| Formula | Symmetry | Case | Theory | Remark | Result | experiment |
|---|---|---|---|---|---|---|
| GaN3Sc2 | I4/mmm | ε_biax = +2% in the (001) plane | r2SCAN meta-GGA | - | theoretical energy band gap 0.86 eV | - |
| CuGaSeTe | I212121 | +2.4% biaxial strain in the (100) plane, other dimensions held | DFT (PBEsol) | - | energy relative to the unstrained structure 10.99 meV/atom; mean in-plane stress σ∥ (positive = tensile) 2.883 GPa | - |
| Ru3Ni2 | Cmmm | - | r2SCAN meta-GGA | without LO-TO splitting | maximum zone-center phonon frequency (no LO-TO splitting) 322 cm^-1 | - |
| IrNi3Rh5 | P31m | - | PET-OMat-S (machine-learned potential) | - | bulk modulus B 233 GPa | - |
| kesterite-type Cu2S4SnZn | - | uniaxial strain ∥ [001]: +3% | HSE06 hybrid DFT | without LO-TO splitting | maximum zone-center phonon frequency (no LO-TO splitting) 352 cm^-1 | unstrained Cu2S4SnZn (I-4): highest zone-centre phonon 352 cm⁻¹ (single crystal, polarised Raman scattering) |
| AcBrS | P4/nmm | uniaxial strain ∥ [001]: -1.2% | r2SCANh | - | theoretical smallest direct gap 4.499 eV; energy relative to the unstrained structure 1.201 meV/atom; uniaxial stress σ (positive in tension) -0.955 GPa | - |
| CuF3 | P6322 | ε_biax = -3% in the (10-10) plane | PBEsol+DMFT | - | maximum long-time d-shell magnetic moment in the paramagnetic phase 1.783 μ_B; maximum equal-time d-shell moment 1.833 μ_B | - |
| AlInMgSe4 | I-4 | - | HSE06 hybrid DFT | - | theoretical smallest direct gap 2.876 eV | - |